First-principles data

compound & symmetry & theory & remark & top optical phonon [cm⁻¹] & measured \\
\hline
YP$_{2}$O$_{6}$F & C2 & DFT (LDA) & without LO-TO splitting & 1277 & - \\
MgCN$_{2}$ & R-3m & hybrid DFT (HSE06) & without LO-TO splitting & 2155 & - \\
BaSiO$_{3}$ & Cmc2$_{1}$ & DFT (r2SCAN) & without LO-TO splitting & 1002 & - \\
LiBeSnF$_{7}$ & P2$_{1}$/c & r2SCAN+rVV10 & without LO-TO splitting & 1017 & - \\
KNaSiF$_{6}$ & P312 & DFT (r2SCAN) & without LO-TO splitting & 716 & - \\
Bi$_{3}$SbTe$_{2}$Se$_{4}$ & R3m & r2SCAN+rVV10 & without LO-TO splitting & 182 & - \\
Ba$_{3}$AsN & P6$_{3}$/m & r2SCAN+rVV10 & without LO-TO splitting & 470 & - \\
NaSbB$_{6}$O$_{12}$ & P-3 & r2SCAN+rVV10 & without LO-TO splitting & 1495 & - \\
PbSb2Te4 & P-3m1 & r2SCAN+rVV10 & without LO-TO splitting & 170 & - \\
Sb2SeS2 & P21/m & DFT (PBEsol) & without LO-TO splitting & 300 & - \\
LiTlO2 & Fd-3m & DFT (r2SCAN) & without LO-TO splitting & 451 & - \\
HT-lithium cobalt oxide & - & r2SCAN+U & without LO-TO splitting & 616 & highest zone-centre phonon 595 cm⁻¹ (rhombohedral layered, Raman spectroscopy) \\
Rb2BeSe2 & Ibam & r2SCAN+rVV10 & without LO-TO splitting & 477 & - \\
Mo3O9·H2O & Cm & r2SCAN+rVV10 & without LO-TO splitting & 3734 & - \\
MgIn$_{2}$Se$_{4}$ & I-4 & r2SCAN+rVV10 & without LO-TO splitting & 295 & - \\
Na2TiWO6 & P21/c & DFT (r2SCAN) & without LO-TO splitting & 935 & - \\
Cu$_{2}$BeF$_{6}$ & Pnma & DFT (PBEsol) & without LO-TO splitting & 896 & - \\
K$_{2}$Pd(CN)$_{4}$ & P-1 & hybrid DFT (HSE06) & without LO-TO splitting & 2263 & - \\
antiperovskite Li3OBr & Pm-3m & DFT (r2SCAN) & without LO-TO splitting & 462 & - \\
CaSiO$_{3}$ & Cmcm & DFT (r2SCAN) & without LO-TO splitting & 1175 & - \\
BiPSeS$_{3}$ & P-1 & r2SCAN+D4 & without LO-TO splitting & 539 & - \\
phenakite-type Be$_{2}$GeO$_{4}$ & - & DFT (r2SCAN) & without LO-TO splitting & 954 & - \\
Be$_{2}$VO$_{3}$F$_{3}$ & C2 & DFT (r2SCAN) & without LO-TO splitting & 1052 & - \\
Li$_{4}$(BH$_{4}$)Cl$_{3}$ & P31c & DFT (r2SCAN) & without LO-TO splitting & 2479 & - \\
Ca(SCN)$_{2}$ & C2/c & hybrid DFT (HSE06) & without LO-TO splitting & 2132 & - \\
KNa2B3O6 & C2 & DFT (r2SCAN) & without LO-TO splitting & 1576 & - \\
alpha-NaAlO$_{2}$ & R-3m & DFT (r2SCAN) & without LO-TO splitting & 680 & - \\
LiCaAlN$_{2}$ & P2$_{1}$/c & DFT (r2SCAN) & without LO-TO splitting & 706 & - \\
PON & Pnma & DFT (PBEsol) & without LO-TO splitting & 1512 & - \\
PbMgSe$_{2}$ & Pmn2$_{1}$ & r2SCAN+rVV10 & without LO-TO splitting & 228 & - \\
Cs$_{2}$LiGaF$_{6}$ & P-3m1 & DFT (r2SCAN) & without LO-TO splitting & 570 & - \\
LaAgZnAsP & P3m1 & DFT (r2SCAN) & without LO-TO splitting & 252 & - \\